Simulation summary

We ran SevenNet-0 (machine-learned potential) on Cd1 Hg1 O4 Zn2 [R3m] and found that its shear modulus (Hill average) is 16.18 GPa, its Young's modulus (Hill average) is 46.08 GPa, its elastic constant C11 is 119.7 GPa, its elastic constant C12 is 85.40 GPa, its elastic constant C13 is 80.63 GPa and its elastic constant C33 is 187.6 GPa.
When FePdCu2 [P4mm] (-2% uniaxial strain along [100]) is calculated with EAM (force field), the energy relative to the unstrained cell is 0.570 meV/atom and the uniaxial stress, positive in tension is -0.802 GPa.
We ran HISS on TaV3Pt4Al4 [P-43m] and found that its calculated band gap is 1.4 eV.
When Ir1 La1 [P6_3/mmc] is calculated with LDA+U+SOC, the density of states within about 0.2 eV of the Fermi level is 0.405 states/eV per atom.
When At5 Cs2 Li3 [C2/m] (+1.2% (100) biaxial strain) is calculated with hybrid DFT (HSE06) (remark: without LO-TO splitting), the top optical phonon is 282 cm⁻¹.
When Ga3AlPSb3 [Pmm2] is calculated with hybrid DFT (HSE06), the bulk modulus is 61 GPa.
When Mg3S2Se [R3m] is calculated with DFT (r2SCAN), the volume is 24 Å³ per atom.
When Ca1 O2 [Cmcm] (-1.5% (001) biaxial strain) is calculated with DFT (PBEsol) (remark: without LO-TO splitting), the top optical phonon is 911 cm⁻¹.
We ran BLYP on Ir1 Rb1 Se2 [R-3m] and found that its volume is 26 Å³ per atom.
When Cd1 Ge1 O6 Te1 [P312] is calculated with BEEF-vdW, the elastic constant C33 is 129.2 GPa, the elastic constant C44 is 33.26 GPa, the Poisson's ratio (Hill average) is 0.303, the longitudinal speed of sound in a polycrystal is 5.490 km/s, the transverse speed of sound in a polycrystal is 2.918 km/s and the elastic Debye temperature is 416.6 K.
We ran DFT (PBEsol) on Hf1 Ni1 S4 Zr1 [Cm] and found that its transverse speed of sound in a polycrystal is 2.777 km/s and its elastic Debye temperature is 348.3 K.
We ran rVV10 on Sn2Te3 [R-3m] and found that its volume is 33 Å³ per atom.
When MoW3 [P4/mmm] is calculated with SOGGA, the density of states within about 0.2 eV of the Fermi level is 0.481 states/eV per atom and the mean Fermi velocity is 5.712 10⁵ m/s.
When Mo5 Ta1 [P2/m] (-2% axial strain in the [100] direction) is calculated with DFT (r2SCAN), the longest distance from Ta to its first shell of neighbours is 2.777 Å and the mean transverse strain is 0.666 %.
We ran DFT (PBEsol) on Hg4 Se2 Sn1 Te3 [Cm] (remark: without LO-TO splitting) and found that its top optical phonon is 180 cm⁻¹.
When Hf1 O3 Sr1 [Imma] (using the SrPtO3 cell parameters) is calculated with hybrid DFT (HSE06), the calculated smallest direct gap is 5.729 eV. In the lab, Hf1 O3 Sr1 (Pnma) shows a band gap of 6.1 eV (film, spectroscopic ellipsometry).